Calculated properties

r2SCAN run on cubic Al1 F6 In2 Li1 [#225] finished: computed band gap E_g = 3.4 eV
HSE06 run on YNi2ScO6 [R3] finished: computed band gap E_g = 2.6 eV
DD-r2SCANH with spin-orbit coupling run on rhombohedral O6 Sb1 Sr2 Tl1 [#148] finished: computed band gap E_g = 3.1 eV
HSE06 run on rhombohedral Au1 K2 Sb1 [#160] finished: computed band gap E_g = 0.0 eV
HSE06 run on BaNb2O6 [P4] finished: computed band gap E_g = 3.9 eV; vs experiment: BaNb2O6 (C2221): band gap = 3.77 eV (powder, diffuse reflectance)
r2SCAN run on monoclinic Mg7 O18 Te3 Zn2 [#15] finished: computed band gap E_g = 3.1 eV
r2SCAN run on ZrO2 [P-421m] finished: computed band gap E_g = 3.8 eV; vs experiment: ZrO2 (phase not stated): band gap = 5.8 eV
HSE06 run on double perovskite barium samarium tantalate [#87] (remark: 4f levels left out) finished: computed band gap E_g = 5.1 eV
HSE06 run on cubic perovskite CsHgF₃ [#221] finished: computed band gap E_g = 2.4 eV
HSE06 run on orthorhombic F5 Pb1 Sb1 [#44] finished: computed band gap E_g = 4.1 eV
GW (G0W0@r2SCAN) run on orthorhombic Na2 S3 Ti1 [#44] finished: computed band gap E_g = 2.8 eV
r2SCAN run on Rb2PdH3Br3 [P31m] finished: computed band gap E_g = 3.5 eV
HSE06 run on hexagonal As4 I1 K1 O6 [#191] finished: computed band gap E_g = 3.6 eV
r2SCAN run on rhombohedral Cd1 Hf2 O6 Pb1 [#146] finished: computed band gap E_g = 3.2 eV
vdW-DF-cx run on K4OBr2 [I4/mmm] finished: computed band gap E_g = 1.1 eV
HSE06 run on Cs4Ag3AuI8 [Pm] finished: computed band gap E_g = 3.0 eV
r2SCAN run on tetragonal Br1 F4 K1 Sn2 [#123] finished: computed band gap E_g = 2.1 eV
LDA run on Na12Ti2SiS12 [P-421c] finished: computed band gap E_g = 2.2 eV
HSE06 run on tetragonal Na3 Nb1 S4 [#121] finished: computed band gap E_g = 3.4 eV
r2SCAN run on rhombohedral dihafnium selenide [#160] finished: computed band gap E_g = 0.0 eV
HSE06 run on tetragonal perovskite barium titanate finished: computed band gap E_g = 3.4 eV; vs experiment: band gap = 3.2 eV (tetragonal)
DD-r2SCANH with spin-orbit coupling run on tetragonal Ca1 Cl1 F3 Pb1 [#129] finished: computed band gap E_g = 5.8 eV
r2SCAN run on orthorhombic Cu1 K2 Li1 Si4 [#40] finished: computed band gap E_g = 0.9 eV
HSE06 run on trigonal langasite [#143] finished: computed band gap E_g = 5.5 eV